Calculated properties

At the DFT (r2SCAN) level, Hf$_{4}$C$_{3}$N (space group Pm$\bar{3}$m) shows an average DOS within approximately ±0.2 eV of the Fermi level of 0.154 states/eV per atom.

In experiments on InGaO3 (P63/mmc), the volume is 11.42 Å³/atom (diffraction). According to SevenNet-0 (machine-learned potential), monoclinic InGaO3 (space group C2/m) has a volume of 12.1 Å³/atom.

At the DFT-PBEsol level, Sn$_{2}$Si$_{3}$GeSb$_{8}$ (space group Pm) shows an average DOS within approximately ±0.4 eV of the Fermi level of 0.355 states/eV per atom.

According to DFT (r2SCAN), IrCuAl$_{6}$ (space group P$\bar{6}$m2) (P = 7.5 GPa) has an average DOS within approximately ±0.2 eV of the Fermi level of 0.290 states/eV per atom.

At the GFN1-xTB (tight binding) level, SnPbSi6 (space group R3m) shows a stiffness matrix element C44 of 17.98 GPa.

At the GFN1-xTB (tight binding) level, HfTi$_{3}$O$_{8}$ (space group P2/m) ((001)-plane biaxial strain: +2.4%, cell clamped out of plane) shows a strain energy of 10.98 meV/atom and a mean in-plane normal stress in the tension-positive convention of 7.082 GPa.

At the PET-OMAD-S (machine-learned potential) level, Ni$_{4}$GeSn (space group P$\bar{6}$m2) (P = 2.5 GPa) shows a volume of 12.3 Å³/atom.

At the DFT-PBEsol level, Nb$_{2}$TiVO$_{8}$ (space group Cm) (uniaxial strain ∥ [010]: +1.5%) (remark: doubtful: the average over energy may be far from the value at the Fermi level itself, and can even change the other way) shows an average DOS within approximately ±0.4 eV of the Fermi level of 0.404 states/eV per atom and a spin polarization P close to the Fermi level of 63.69 %.